First-principles data

| formula | symmetry | system | method | remark | result | measured |
|---|---|---|---|---|---|---|
| gaseous TaCl4(StBu)⁺ | - | doublet, cation of: (tert-butanethiolato)tetrachlorotantalum | ωB97X-D3(BJ) | - | maximum Hirshfeld atomic spin population for Cl 0.06; Hirshfeld spin population on the tert-butanethiolato ligand 0.88 | - |
| 4H-SiC(0001), with one OH on each top Si atom | - | ordered monolayer of the silanetriol C12H28O3Si (O-H* + R-Si(OH)3 → O-Si(OH)2R* + H2O, R = dodecyl) | rev-vdW-DF2 | not checked against measurements; on the hexagonally stacked one of this polytype's two terraces; the silanes aren't cross-linked; a small difference, which magnifies errors | differential reaction energy per molecule from 3.49 to 4.07 molecules/nm² (negative = favorable) -1.4 eV; differential reaction energy per molecule from 4.07 to 4.88 molecules/nm² (negative = favorable) 2.0 eV | - |
| amorphous Al2O3 surface bearing 7.2 OH groups per nm² | - | reaction O-H* + Hf(NMe2)4 → O-Hf(NMe2)3* + HNMe2 (Hf(NMe2)4 = tetrakis(dimethylamido)hafnium) at a full inhibitor layer of butylphosphonic acid (bound by BuPO3H2 + OH* → PC4H10O3* + H2O; 5.4 per nm²), less one molecule per cell,, 1.11 nm² surface unit cell, gas-phase pressure of 10 Pa | transition-state theory on ωB97M-V//r2SCAN+rVV10 | not checked against measurements; from a constrained structure, not a true saddle; one patch of a glass that a learned potential made; the reference layer relaxed to a lower form; the slab has a lower form; with estimated vibrations | log10 of the forward rate constant from the adsorbed state (s⁻¹) at 250 °C -41.8 | - |
| monoclinic gallium(III) oxide | - | titanium-for-gallium substitution complexed with a vacancy on the gallium sublattice, minimum-energy geometry along the jump path | HSE06 | not checked against measurements | lowest principal value of the force dipole tensor at defect charge q = -2, Fermi level at the top of the valence band (positive when it dilates the crystal) -8.1 eV; intermediate principal component of the defect elastic dipole in charge state -2, Fermi energy at the valence-band maximum, positive for a defect that expands the host 6.5 eV; largest elastic dipole eigenvalue at charge -2, Fermi energy at the valence-band maximum (positive if the lattice expands) 9.3 eV | - |
| clean tungsten (110) surface | - | iodoethane adsorbed, simulation cell cross-section 1.13 nm² | r2SCAN+rVV10 | - | change in the cell's dipole moment on adsorption (positive if its positive end points outward) 0.61 e Å; Φ(with adsorbate) − Φ(without adsorbate) -0.99 eV; shift in the adsorption energy due to zero-point vibrations -0.02 eV; harmonic adsorption entropy at 250 °C and 1 bar -159 J/(mol K) | - |
| Si0.5Ge0.5(100), with OH on each dimer's Si and H on its Ge, on alternate sides of the row, after replacing 0.8 OH per nm² by F | - | 1.23 nm^2 surface supercell | r2SCAN+rVV10 | one random arrangement of the alloy; this method missed its lab check on level shifts | valence band maximum of the slab's upper half relative to vacuum -4.90 eV; lowest empty level of the top half of the slab, measured from vacuum -3.58 eV | - |
| diamond-cubic Ge | Fd-3m | Bi on Ge's site, charge +1, no free-carrier scattering | HSE06 (partly with r2SCAN force constants) + T-matrix and Boltzmann transport | the same calculation in r2SCAN missed its lab check on dopants that give free carriers | defect concentration for a 10% reduction in lattice thermal conductivity at 300 K 7.7e+18 per cm³; defect concentration for a 50% reduction in lattice thermal conductivity at 300 K 1.8e+20 per cm³ | - |
| SiMe3(NMe2) adsorbed on bare θ-TaN(0001), ending in Ta | - | 1.12 intact molecules per nm² | r2SCAN+rVV10 | this method missed its lab check; the surface is metastable, as it has a lower form; at best metastable, as a reacted form is lower in r2SCAN+rVV10 | E_slab+ads − E_slab − E_ads,free -1.26 eV | - |
| P21/c HfO2 with 6.25% of the cations replaced by Te | - | stress-free, Hf30Te2O64 SQS supercell, one configuration | r2SCAN+rVV10 | - | ECN of Te 4.1; mean Te bond length 2.028 Å; ECN of Hf 6.8; mean Hf bond length 2.129 Å; ECN of O 3.4; mean O bond length 2.127 Å | - |
| gaseous MgH(OEt) | - | name: ethoxohydridomagnesium | ωB97X-D3(BJ) | - | Mg–H distance (center to ligand) 1.689 Å; Mg–O interatomic distance 1.768 Å; ∠H–Mg–O 179 ° | - |
| decomposition of Ni(CH2CHCH2)* to Ni(CH2CHCH)* + H* over Al/Ni-terminated NiAl(110) in the presence of coadsorbed Al(CH3) (6.4 nm⁻²) | - | cell cross-section 0.94 nm^2 | optB88-vdW//rev-vdW-DF2 | this method puts whole depositions too far uphill; the layer rearranges into a higher form than its reference, and a lower one may exist; an adsorbed state may be short-lived | ΔE of reaction with adsorbates at infinite separation 1.14 eV | - |
| an O vacancy near the interface of amorphous Al2O3 on amorphous InGaZnO4 | - | 5.1 Å into the amorphous InGaZnO4 from interface 1, at a site bonded to 2 Ga + 2 Zn | HSE06 | one site in one model | total spin magnetic moment (q = 0) 0.00 Bohr magnetons; smallest Ga-Zn spacing across the vacancy for defect charge 0 2.40 Å | - |
| a-InGaZnO4 model prepared by cooling at 3 K/ps | - | O atom (bonded to 1 In, 1 Ga and 1 Zn at 1.83 to 2.06 Å), defect-free, melt-quenched sample 3 | r2SCAN | such values missed their lab check; a learned potential made the glass | ¹⁷O quadrupole coupling C_Q (eQV_zz/h) 4.82 MHz; electric-field-gradient (EFG) asymmetry η 0.40 | - |
| cyclo[C(CH)CCCHCH] adsorbate on PtSi(011) with Si termination (axes b < a < c) | - | - | rev-vdW-DF2 | this method missed its lab check | formation energy (reference species: CH4(g), H2(g)) 7.81 eV | - |
| one Mg atom on free-standing monolayer 1T-TiS2 with two S vacancies, one in each face and as close as they can be | - | where it lands, in a periodic sheet of 46 atoms | r2SCAN+rVV10 | - | work function on the side with the atom 4.55 eV | - |
| clean Si(001)-2×1 | - | band of the skeletal bend at C bonded to four Si (mixed with the motion of the slab's own bonds; symmetric Si-C stretch of C bonded to four Si; one mode per cell) at the reacting site after the step SiH2Cl2(g) → SiHCl2* + H* (at the two atoms of one dimer (bare Si and bare C)), 2.4 nm² cell | r2SCAN+rVV10 | the product may have lower forms | ν̃_harm 580 cm⁻¹; harmonic wavenumber with deuterium substituted for hydrogen 513 cm⁻¹ | - |
| gas-phase dissociative electron attachment e⁻ + Mo(NtBu)2H → Mo(NtBu)2⁻ + H | - | - | r2SCAN-D4//ωB97X-D3(BJ) | not checked against measurements | thermochemical threshold E_th(0 K) 1.82 eV | - |
| bare monoclinic HfO2(001) | - | etch step HCl(g) → Cl (on 2 Hf) + H (on 1 O) (HCl splitting its H-Cl bond, starting over Hf and O), 1.06 nm² cell | rev-vdW-DF2//r2SCAN+rVV10 | not checked against measurements; other bonds change too; the surface is metastable, as it has a lower form | ΔE of the same dissociation (separated reactants → most stable product found, not necessarily bonded as written) -2.66 eV | - |
| reaction P(O)H(g) + e⁻ → PH⁻(g) + O(g) | - | - | CCSD(T)//ωB97X-D3(BJ) | not checked against measurements | thermochemical threshold E_th(0 K) 4.83 eV | - |
| H-covered Si(001)-2×1, strained by −1.5% in its plane | - | neutral Sn atom on Si's site, 2.29 nm² cell | rev-vdW-DF2//r2SCAN+rVV10 | r2SCAN+rVV10 missed its lab check | segregation energy from the ninth atomic layer to the top atomic layer (negative if favourable) -0.23 eV; segregation energy from the ninth atomic layer to the second atomic layer (negative if favourable) -0.19 eV; segregation energy from the ninth atomic layer to the third atomic layer (between the dimer rows) (negative if favourable) -0.25 eV; segregation energy from the ninth atomic layer to the third atomic layer (under a dimer row) (negative if favourable) 0.03 eV; segregation energy from the ninth atomic layer to the fourth atomic layer (between the dimer rows) (negative if favourable) -0.21 eV; segregation energy from the ninth atomic layer to the fourth atomic layer (under a dimer row) (negative if favourable) 0.13 eV | - |
| bare Co(0001) | - | reaction Ru(EtCp)2 → C14H17Ru* + H* (by C-H scission; Ru(EtCp)2 = bis(ethylcyclopentadienyl)ruthenium) at a full inhibitor layer of ethanol (bound by EtOH → C2H5O* + ½ H2; 5.4 per nm²), 1.47 nm² cell | optB88-vdW//r2SCAN+rVV10 | not checked against measurements; a product has no bond to the surface, and might desorb; the inhibitors move aside, over an unknown barrier | final-state energy with products adsorbed, relative to reactants at infinite separation 1.34 eV | - |
| YNiGa2 | #63 | b > c > a | r2SCAN | - | lattice parameter along the a axis 4.069 Å; b 10.172 Å; lattice parameter c 6.624 Å | a = 4.131, b = 10.05, c = 6.62 Å (diffraction, on the paper's own axes) |
| HfO2 with the monoclinic P21/c structure, Dy acceptors on 18.8% of the cation sublattice, O-site vacancies (4.69%) providing charge compensation | - | stress-free, Hf26Dy6O61 SQS supercell, one configuration | r2SCAN+rVV10 | - | ECN of Dy 6.6; mean Dy bond length 2.287 Å; ECN of Hf 6.4; mean Hf bond length 2.116 Å; ECN of O 3.3; mean O bond length 2.138 Å | - |
| TiN(001)–amorphous Ta2O5–TiN(001) junction with O added at an areal density of 5.2 nm⁻² | - | O atom (bonded to 1 Ti at 1.83 Å and 1 Ta at 1.86 Å with an angle of 121°; 1.8 Å into the amorphous Ta2O5 from the electrode's outer plane) in a stack | LAK ΔSCF on r2SCAN geometries | atoms' shifts narrowly missed their lab check; one small model of the interface; the shift's zero is unsure by a few tenths of an eV | O 1s BE shift (reference: mean peak position in amorphous Ta2O5, 3–5.5 Å from the metal) -0.67 eV | - |